Within DFT (PBE), BVC2 in R3m is found to have a ΔHf of 0.40 eV per atom. RuCuHg2 in P4/mmm was studied in DFT (PBE), where its N(E) within ~0.2 eV of EF equals 0.710 states/eV per atom, its Fermi velocity averaged over the Fermi surface equals 3.978 10⁵ m/s, its electron spin polarization in an energy window around EF equals -49.73 % and its largest atomic spin magnetic moment equals 1.037 μ_B. HfSSe in P3m1 (shear strain of +4.5% between the [0001] and [1-100] directions) was studied in r2SCAN+rVV10, where its E_strain equals 1.396 meV/atom and its τ equals 0.393 GPa. Within DFT (PBE), columbium carbide in P63/mmc is found to have a N(E) within ~0.2 eV of EF of 0.474 states/eV per atom. Within WC, Na2NbSbO6 in R-3 (R-3 order with 100% unlike pairs) (remark: doubtful: it includes the strain energy of another functional's geometry) is found to have a ΔE vs. R3 order of 1.738 meV/atom. Within DFT (r2SCAN), Y2ScIn3N6 in C2 (uniaxial strain ε = +2.4% along [001]) is found to have a calculated minimum direct energy gap of 1.681 eV. Within HSE03, Y2ScGaN4 in P2/m is found to have a calculated minimum direct energy gap of 1.334 eV. Within DFT (PBEsol), MoVN2 in P4/mmm (remark: doubtful) is found to have a net magnetization of 0.06 Bohr magnetons per atom. Within DFT (PBEsol), NaCl-type gadolinium(III) nitride (biaxially strained by -4.5% in the (001) plane) is found to have a V/N of 13.9 Å3/atom. Experiment gives unstrained GdN (Fm-3m) a volume of 15.62 Å³/atom (diffraction). Pb3HfNb2O9 in Cmmm (biaxially strained by -1% in the (100) plane) was studied in DFT (PBE), where its N(E) within ~0.4 eV of EF equals 0.287 states/eV per atom. Fe6PtAu in P4/mmm was studied in DFT (LDA), where its N(E) within ~0.2 eV of EF equals 1.215 states/eV per atom, its electron spin polarization in an energy window around EF equals -29.74 % and its largest atomic spin magnetic moment equals 2.554 μ_B. Within r2SCAN+rVV10, Ni2OSBr2 in Pmm2 (at a pressure of 4.5 GPa) is found to have a net magnetization of 0.33 Bohr magnetons per atom. Within DFT (r2SCAN), Li2NiV3O10 in Pm is found to have a net magnetization of 0.19 Bohr magnetons per atom. Rb2PdF6 in Fm-3m (-3% biaxial strain in the (001) plane) was studied in HSE06@PBE, where its calculated minimum direct energy gap equals 4.413 eV. Within DFT (PBE), BaCuB2O5 in C2 (+1.5% biaxial strain in the (001) plane) is found to have a largest atomic spin magnetic moment of 0.592 μ_B, an E_strain of 1.935 meV/atom and a ⟨σ∥⟩ (tension positive) of 1.688 GPa. Within DFT (PBE), Be12Co in I4/mmm (-1.5% biaxial strain in the (001) plane) is found to have a N(E) within ~0.4 eV of EF of 0.166 states/eV per atom. Within DFT (r2SCAN), ordered Sn0.5Ge0.5O2 in Cmmm (+1.5% [010] uniaxial strain, lateral dimensions fixed) is found to have an E_strain of 3.202 meV/atom and a tension-positive uniaxial stress of 6.811 GPa. Within PW91, niobium monophosphide in P63/mmc (starting from the wurtzite structure) is found to have a V/N of 19.6 Å3/atom. Al2Ge4O11 in P-1 (+1% uniaxial strain along [010]) was studied in DFT (LDA), where its calculated band gap equals 2.23 eV. Within DFT (LDA), a two-dimensional (2D) nanosheet of boron nitride is found to have a calculated band gap of 4.51 eV. elemental antimony in Pm-3m (at a pressure of 0.5 GPa) was studied in DFT (PBE), where its c44 equals 9.43 GPa. Ga2NAs in Pm was studied in DFT (r2SCAN), where its N(E) within ~0.4 eV of EF equals 0.075 states/eV per atom. Within DFT (PBEsol), BiVTe4 in P2/m (biaxially strained by -1.2% in the (001) plane) is found to have a lattice parameter along the a axis of 5.911 Å, a cell parameter along the b axis of 3.740 Å, a unit-cell edge length c of 7.667 Å, a theoretical density of 7.575 g/cc, an average nearest-neighbour interatomic distance of 2.738 Å and a shortest Te nearest-neighbour distance of 2.655 Å. Ti3IrSi4 in Pm (biaxially strained by +1.6% in the (001) plane) was studied in DFT (PBEsol), where its N(E) within ~0.2 eV of EF equals 0.551 states/eV per atom, its E_strain equals 5.278 meV/atom and its ⟨σ∥⟩ (tension positive) equals 3.871 GPa. Sr2FeVO6 in P4/mmm was studied in DFT (PBE) (remark: doubtful: it includes the strain energy of another functional's geometry), where its ΔHf equals -2.39 eV per atom. Al3BAs4 in R3m was studied in DFT (LDA), where its orientationally averaged effective hole mass (harmonic average) equals 0.192 m_e. Within BLYP, ZrTiCo2P2 in P-4m2 is found to have a ΔHf of -0.93 eV per atom. 2H-zinc monoselenide (biaxially strained by +1% in the (0001) plane) was studied in DFT (PBE) (remark: without LO-TO splitting), where its highest-frequency Γ mode without LO–TO splitting equals 202 cm^-1. Experimentally, unstrained ZnSe (zinc blende, F-43m) has a highest zone-centre phonon of 205 cm⁻¹ (powder, 300 K, Raman scattering). InBAl2N4 in P3m1 was studied in DFT (PBE), where its theoretical density equals 4.550 g/cc, its average nearest-neighbour interatomic distance equals 1.801 Å, its lattice parameter along the a axis equals 3.115 Å, its unit-cell edge length c equals 10.23 Å and its average B-site bond length (4 nearest neighbors) equals 1.778 Å. Within DFT (PBEsol), VNbO4 in Cmmm (biaxially strained by +3% in the (010) plane) is found to have a V/N of 11.3 Å3/atom. elemental barium in Im-3m was studied in DFT (PBEsol), where its V/N equals 58.5 Å3/atom. In the lab, it shows a volume of 63.44 Å³/atom (300 K, diffraction). Within GLLB-SC, ZrSi2O6 in C2 (uniaxial strain ε = +2% along [100]) (remark: doubtful) is found to have an orientationally averaged effective hole mass (harmonic average) of 3.052 m_e.